Ti₃SiC₄ [P-43m] | PET-OMat-S (machine-learned potential) | incompressibility: 163 GPa
Sn₃HfS₈, 2D sheet | WC | electron effective mass m*: 0.31 m_0
Ni2Cu3Al3 [P-6m2] | MACE-MPA-0 (machine-learned potential) | softest optical mode frequency at q = 0 (negative if unstable): 29.78 cm^-1
Mo₄Se₇Te [Cm], uniaxial ε_[001] = +2%, ε_⊥ = 0 | r2SCAN+D3(BJ) | electron effective mass m*: 0.70 m_0
GaGdO₃ [R3c] | MACE-MPA-0 (machine-learned potential) | average volume per atom: 12 Å^3/atom
TiZr2O6 [C222] | HSE06 hybrid DFT | calculated direct gap E_g,dir: 5.988 eV
wüstite (FeO), under uniaxial strain of +3% in the [111] direction | DFT (PBE) | calculated band-gap energy: 0.0 eV
PbAuYMg [F-43m], under biaxial strain of -1% in the (001) plane | DFT (PBE) | D_calc: 9.136 g/cm3 | mean NN distance: 3.126 Å | shortest Y–neighbor distance in the first coordination shell: 3.126 Å | maximum distance from Y to its first-shell neighbors: 3.126 Å | ε_zz (z normal to the (001) plane): 1.578 %
GaIn₃N₄ [Cm], under biaxial strain of +2.4% in the (001) plane | DFT (PBE) | average volume per atom: 15 Å^3/atom
Al4PN3 [P-43m] | r2SCAN+D3(BJ) (remark: without LO-TO splitting) | maximum zone-center phonon frequency (no LO-TO splitting): 592 cm^-1
ScBN2 [P3m1] | HSE06 hybrid DFT | calculated direct gap E_g,dir: 3.333 eV
Sn₂SSe₂Te [P3m1] | rSCAN | DOS near E_F (about ±0.2 eV): 0.448 states/eV per atom
Rh₃Fe₃AsP₂ [Pm] | MACE-MPA-0 (machine-learned potential) | incompressibility: 187 GPa
YAgS₂ [R-3m] | GLLB-SC (remark: doubtful) | hole effective mass (harmonic mean over directions): 0.637 m_0
Sr2PbTi3O9 [P4/mmm], at 4 GPa | r2SCAN meta-GGA | calculated direct gap E_g,dir: 2.530 eV
Hg₂SSe [P3m1], uniaxial ε_[0001] = +2%, ε_⊥ = 0 | PBE0 | calculated direct gap E_g,dir: 0.513 eV
ScMgTe₂I [I-4m2] | DFT (PBEsol) | ΔE_f: -0.9 eV atom⁻¹
infinite-layer FeCaO₂ [P4/mmm] | DFT (PBEsol) | average volume per atom: 11 Å^3/atom [lab value: volume 12.69 Å³/atom (diffraction)]
Ge2BC2 [I4/mmm] | DFT (PBE) | ΔE_f: 0.9 eV atom⁻¹
CoFe₂Mn [Pmmm], uniaxial ε_[100] = -2.25%, ε_⊥ = 0 | WC | DOS near E_F (about ±0.2 eV): 0.916 states/eV per atom | average band velocity magnitude at E_F: 2.674 10⁵ m/s | spin polarisation near the Fermi level: 55.89 % | maximum site-projected spin moment: 2.489 Bohr magnetons
AlScN₂ [P3m1], fixed AlGaN₂ cell | DFT (PBE) | mean NN distance: 1.886 Å | average Sc-site bond length (4 nearest neighbors): 1.995 Å
ZnCd₂MgO₄ [P3m1] | DFT (PBE) | calculated band-gap energy: 0.4 eV
SiO₂ [P6₂22] | HSE06@PBE | calculated band-gap energy: 7.4 eV [lab value: SiO2 (hexagonal, P3121): band gap 8.9 eV (direct)]
Li₃SiC₂ [Imm2] | PET-MAD-S 1.6 (machine-learned potential) | softest optical mode frequency at q = 0 (negative if unstable): 61.09 cm^-1
GeSb₂STe₃, 2D sheet, +3% in-plane uniaxial strain perpendicular to the shortest lattice vector | DFT (PBE) (remark: doubtful: the k-points may have missed a band edge, or a crossing of bands) | hole effective mass (harmonic mean over directions): 0.273 m_0
Mo₃WO₁₂ [Pm] | HSE06@PBE | calculated band-gap energy: 3.0 eV
Si₅GeP₈ [Pm], under biaxial strain of +1.5% in the (010) plane | DFT (PBE) | a: 9.752 Å | unit-cell parameter b: 3.590 Å | lattice constant c: 9.775 Å | D_calc: 2.575 g/cm3 | mean NN distance: 2.269 Å | shortest Ge–neighbor distance in the first coordination shell: 2.351 Å
Fe₂GeSi [P-6m2], under biaxial strain of +1% in the (0001) plane | MACE-MPA-0 (machine-learned potential) | total energy per atom referenced to zero strain: 2.938 meV per atom | average in-plane stress (tensile positive): 3.361 GPa
GaInS₂ [P-6m2] | PBE+D3(BJ) | average volume per atom: 24 Å^3/atom
ScSi₂NbO₈ [I-4m2], under biaxial strain of +3.6% in the (001) plane | MACE-MPA-0 (machine-learned potential) | total energy per atom referenced to zero strain: 23.79 meV per atom | average in-plane stress (tensile positive): 8.782 GPa
In₂ScN₃ [Cmc2₁], under uniaxial strain of -0.5% in the [001] direction | r2SCAN+rVV10 | calculated band-gap energy: 1.9 eV
TiO2-II [Pbcn] | GFN1-xTB (tight binding) | hole effective mass (harmonic mean over directions): 1.052 m_0 [lab value: TiO2 (anatase, I41/amd): hole mass 0.8 m_e (298 K)]